{"formula": "CdAsP", "sg": "I2_12_12_1", "xc": "r²SCAN", "ΔE_f [eV atom⁻¹]": -0.14}
{"formula": "inverse Heusler CoFe2Si", "case": "+1.5% biaxial strain in (001), no Poisson relaxation", "xc": "HISS", "remark": "doubtful: the run may have ended in a false, metastable or unconverged electronic or spin state", "net magnetization [μ_B/atom]": 1.82, "experimental value": "unstrained CoFe2Si (F-43m): saturation moment per atom 1.22 μB (polycrystal, 5 K, SQUID magnetometry at 5 T)"}
{"formula": "manganese aluminum germanide", "sg": "I4mm", "case": "using the MnAlSi cell parameters", "xc": "r²SCAN", "remark": "without LO-TO splitting", "highest-frequency Γ mode without LO–TO splitting [1/cm]": 445}
{"formula": "Ca3SnF2", "sg": "Cmcm", "xc": "r²SCAN+D3(BJ)", "ΔE_f [eV atom⁻¹]": -2.53}
{"formula": "Zn3Ca2SrBa6", "sg": "Cmm2", "case": "-1.5% (001) biaxial strain", "xc": "HSE06", "electronic density of states near the Fermi level (within about 0.4 eV) [states/eV per atom]": 0.985, "E_strained − E_unstrained [meV/atom]": 1.834, "average in-plane stress (tensile positive) [GPa]": -0.452}
{"formula": "Zn3Hg2S4Se", "sg": "R3m", "xc": "Stillinger-Weber (force field)", "remark": "without LO-TO splitting", "highest-frequency Γ mode without LO–TO splitting [1/cm]": 453}
{"formula": "AuAgK2Te2", "sg": "P-6m2", "xc": "MACE-MPA-0 (machine-learned potential)", "volume per atom [A^3/atom]": 33.4}
{"formula": "AlTa", "sg": "P2_1/m", "xc": "PBEsol", "volume per atom [A^3/atom]": 16.4}